Simulation summary

TlI-type TlCl (space group Cmcm); DFT (LDA); isotropic shear modulus μ (Hill approximation) 9.12 GPa; polycrystalline Young's modulus (Hill) 24.77 GPa; energy relative to the rock-salt phase -17.58 meV/atom; Poisson's ratio from the Hill-averaged bulk and shear moduli 0.358; longitudinal sound velocity vl (polycrystalline) 2.386 km s⁻¹; vs experiment: TlCl (CsCl type, Pm-3m): Poisson's ratio 0.33 (300 K, Hill average from single-crystal constants, ultrasonic pulse), longitudinal speed of sound 2.271 km/s (298 K, Hill average from single-crystal constants, ultrasonic pulse); TlCl (Pm-3m): shear modulus 9.3 GPa, Young's modulus 25 GPa
carbon (space group R3̄); DFT (PBEsol); isotropic shear modulus μ (Hill approximation) 499.0 GPa; polycrystalline Young's modulus (Hill) 1047 GPa; elastic modulus C11 1122 GPa; elastic modulus C12 34.07 GPa; elastic modulus C13 62.90 GPa; vs experiment: C (diamond, Fd-3m): shear modulus 536 GPa (isotropic-solid value), Young's modulus 1141 GPa (indenter tip)
ordered InP₀.₂As₀.₈ (space group Cm); SevenNet-l3i5 (machine-learned potential); isotropic shear modulus μ (Hill approximation) 23.44 GPa; polycrystalline Young's modulus (Hill) 60.77 GPa
α-germanium monosulfide; rev-vdW-DF2; isotropic shear modulus μ (Hill approximation) 23.75 GPa; polycrystalline Young's modulus (Hill) 57.23 GPa; Poisson's ratio from the Hill-averaged bulk and shear moduli 0.205
Al5 As5 Ga3 N3 (space group Cm); PET-OMat-S (machine-learned potential); isotropic shear modulus μ (Hill approximation) 40.35 GPa; polycrystalline Young's modulus (Hill) 102.8 GPa; Poisson's ratio from the Hill-averaged bulk and shear moduli 0.273; longitudinal sound velocity vl (polycrystalline) 5.578 km s⁻¹; polycrystalline transverse sound velocity 3.116 km s⁻¹; Debye temperature from elastic constants 387.1 K
Be4 Cd1 S4 Te1 (space group R3m); MACE-MPA-0 (machine-learned potential); isotropic shear modulus μ (Hill approximation) 31.88 GPa; polycrystalline Young's modulus (Hill) 82.58 GPa; elastic modulus C11 102.8 GPa; elastic modulus C12 41.75 GPa; elastic modulus C13 41.69 GPa; elastic modulus C33 159.2 GPa
Si2P2O (space group Cmc21); SevenNet-0+D3(BJ) (machine-learned potential); isotropic shear modulus μ (Hill approximation) 20.93 GPa; polycrystalline Young's modulus (Hill) 52.84 GPa; Poisson's ratio from the Hill-averaged bulk and shear moduli 0.262; longitudinal sound velocity vl (polycrystalline) 5.056 km s⁻¹; polycrystalline transverse sound velocity 2.870 km s⁻¹; Debye temperature from elastic constants 365.7 K
Bi1 K2 O6 Ta1 (space group P4/mmm); MACE-MPA-0 (machine-learned potential); isotropic shear modulus μ (Hill approximation) 80.12 GPa; polycrystalline Young's modulus (Hill) 193.7 GPa; Poisson's ratio from the Hill-averaged bulk and shear moduli 0.209; longitudinal sound velocity vl (polycrystalline) 5.761 km s⁻¹; polycrystalline transverse sound velocity 3.495 km s⁻¹; Debye temperature from elastic constants 473.9 K
cubic calcium titanate (space group Pm3̄m); PW91; isotropic shear modulus μ (Hill approximation) 111.4 GPa; polycrystalline Young's modulus (Hill) 278.5 GPa; elastic modulus C11 349.5 GPa; elastic modulus C12 103.5 GPa; elastic modulus C44 104.3 GPa; vs experiment: CaTiO3 (Pnma): shear modulus 105.5 GPa (polycrystal, pulse-echo ultrasonics)
Au1 Mn1 (space group Pm3̄m); SevenNet-l3i5 (machine-learned potential) (remark: not the ground state); isotropic shear modulus μ (Hill approximation) 13.96 GPa; polycrystalline Young's modulus (Hill) 40.51 GPa; elastic modulus C11 136.6 GPa; elastic modulus C12 135.7 GPa; elastic modulus C44 44.25 GPa; Poisson's ratio from the Hill-averaged bulk and shear moduli 0.450
ordered InGa₀.₅Al₀.₅O₃ (space group R3); SevenNet-0 (machine-learned potential); isotropic shear modulus μ (Hill approximation) 67.87 GPa; polycrystalline Young's modulus (Hill) 177.8 GPa; elastic modulus C11 296.9 GPa; elastic modulus C12 140.1 GPa; elastic modulus C13 89.24 GPa; elastic modulus C33 211.4 GPa
N1 Ta1 V1 (space group P4/nmm); PET-OMAD-S (machine-learned potential); isotropic shear modulus μ (Hill approximation) 153.8 GPa; polycrystalline Young's modulus (Hill) 387.6 GPa; elastic modulus C11 473.7 GPa; elastic modulus C12 235.3 GPa; elastic modulus C13 140.5 GPa; elastic modulus C33 452.8 GPa
aluminum nitride (space group F4̄3m); optB88-vdW; isotropic shear modulus μ (Hill approximation) 126.2 GPa; polycrystalline Young's modulus (Hill) 310.7 GPa; elastic modulus C11 285.5 GPa; elastic modulus C12 145.7 GPa; elastic modulus C44 187.3 GPa; vs experiment: AlN (P63mc): shear modulus 131 GPa; AlN (phase not stated): Young's modulus 320 GPa (ceramic, density 3.0 g/cm3)
SnGeSe2 (space group Pm); DFT (PBEsol) (remark: doubtful); isotropic shear modulus μ (Hill approximation) 23.06 GPa; polycrystalline Young's modulus (Hill) 59.32 GPa; Poisson's ratio from the Hill-averaged bulk and shear moduli 0.286; longitudinal sound velocity vl (polycrystalline) 3.614 km s⁻¹; polycrystalline transverse sound velocity 1.978 km s⁻¹; Debye temperature from elastic constants 225.8 K
Ga1 In2 P3 (space group I4̄m2), at the lattice parameters of In₂GaAs₃; DFT (LDA); isotropic shear modulus μ (Hill approximation) 35.88 GPa; polycrystalline Young's modulus (Hill) 84.62 GPa; elastic modulus C11 96.45 GPa; elastic modulus C12 8.05 GPa; elastic modulus C13 26.68 GPa
Cu1 Ti3 (space group Pm3̄n); PET-OMat-S (machine-learned potential); isotropic shear modulus μ (Hill approximation) 61.48 GPa; polycrystalline Young's modulus (Hill) 156.5 GPa; elastic modulus C11 226.1 GPa; elastic modulus C12 59.07 GPa; elastic modulus C44 50.00 GPa; Poisson's ratio from the Hill-averaged bulk and shear moduli 0.273